Simulation summary

At the r2SCAN level, Ba2AuH4 (I4/mmm, tetragonal) shows an electron-phonon resistivity at 300 K of 27 μΩ cm.
At the r2SCAN level, Rb2Na5CaH4 (P4/mmm, tetragonal) shows an electron-phonon resistivity at 300 K of 17 μΩ cm.
According to r2SCAN, Y2AlSi2 (Immm, orthorhombic) has an electron-phonon resistivity at 300 K of 26 μΩ cm.
According to PBEsol, Li2PdPt (P6_3/mmc, hexagonal) has an electron-phonon resistivity at 300 K of 4 μΩ cm.
At the r2SCAN level, Li2Mg3As3 (I-4m2, tetragonal) shows an electron-phonon resistivity at 300 K of 94 μΩ cm.
According to r2SCAN, BaAu2H (P-6m2, hexagonal) has an electron-phonon resistivity at 300 K of 21 μΩ cm.
According to PBEsol, LiPd4InSi (P4/mmm, tetragonal) has an electron-phonon resistivity at 300 K of 7 μΩ cm.
At the r2SCAN level, Nb12Ge3Sb (Fm-3, cubic) shows an electron-phonon resistivity at 300 K of 187 μΩ cm.
At the PBEsol level, HfNi2Si2 (I4/mmm, tetragonal) shows an electron-phonon resistivity at 300 K of 12 μΩ cm.
According to r2SCAN, LiAu2Bi (Cmcm, orthorhombic) has an electron-phonon resistivity at 300 K of 21 μΩ cm.
At the r2SCAN level, CaZnGeH (P4/nmm, tetragonal) shows an electron-phonon resistivity at 300 K of 23 μΩ cm.
At the r2SCAN level, RbPtP (P2_13, cubic) shows an electron-phonon resistivity at 300 K of 41 μΩ cm.
At the PBEsol level, SrAl2 (Imma) shows an electron-phonon resistivity at 300 K of 28 μΩ cm.
At the PBEsol level, LaMg2Si2 (P4/mmm) shows an electron-phonon resistivity at 300 K of 19 μΩ cm.
At the r2SCAN level, La2Ga2Br (P6_3/mmc, hexagonal) shows an electron-phonon resistivity at 300 K of 49 μΩ cm.
At the PBEsol level, Mg4HgIn (P4/mmm, tetragonal) shows an electron-phonon resistivity at 300 K of 7 μΩ cm.
According to PBEsol, Sc2RuPd (Fm-3m) has an electron-phonon resistivity at 300 K of 5 μΩ cm.
According to PBEsol, Mg2RhH2 (I4/mmm) has an electron-phonon resistivity at 300 K of 20 μΩ cm.
According to r2SCAN, HfSb (P63/mmc) has an electron-phonon resistivity at 300 K of 34 μΩ cm.
At the r2SCAN level, Y3AlBr3 (Pm-3m, cubic) shows an electron-phonon resistivity at 300 K of 29 μΩ cm.
At the PBEsol level, TiWC2 (P6_3/mmc, hexagonal) shows an electron-phonon resistivity at 300 K of 30 μΩ cm.
At the r2SCAN level, ScCoAl5 (P4/mmm, tetragonal) shows an electron-phonon resistivity at 300 K of 11 μΩ cm.
At the r2SCAN level, C49 HfSi2 (Cmcm) shows an electron-phonon resistivity at 300 K of 17 μΩ cm. As measured, it has a resistivity of 50 μΩ cm (295 K).
According to r2SCAN, Ni3ZnGa2 (P6/mmm, hexagonal) has an electron-phonon resistivity at 300 K of 9 μΩ cm.
According to PBEsol, Li2PtF (R-3m, rhombohedral) has an electron-phonon resistivity at 300 K of 7 μΩ cm.
According to PBEsol, AlB2-type VB2 (P6/mmm, hexagonal) has an electron-phonon resistivity at 300 K of 7 μΩ cm. When it is measured, the resistivity is 13 μΩ cm (295 K, handbook value).
According to r2SCAN, hexagonal ZrP (P6_3/mmc, hexagonal) has an electron-phonon resistivity at 300 K of 30 μΩ cm.
At the PBEsol level, rock-salt InSe shows an electron-phonon resistivity at 300 K of 36 μΩ cm.
At the PBEsol level, ScHf2ZrN4 (P4/mmm, tetragonal) shows an electron-phonon resistivity at 300 K of 10 μΩ cm.
At the r2SCAN level, Li2IrPd (R-3m, rhombohedral) shows an electron-phonon resistivity at 300 K of 8 μΩ cm.
At the PBEsol level, ZrTc (Pm-3m, cubic) shows an electron-phonon resistivity at 300 K of 7 μΩ cm.
At the r2SCAN level, ScNiZnAl (F-43m, cubic) shows an electron-phonon resistivity at 300 K of 25 μΩ cm.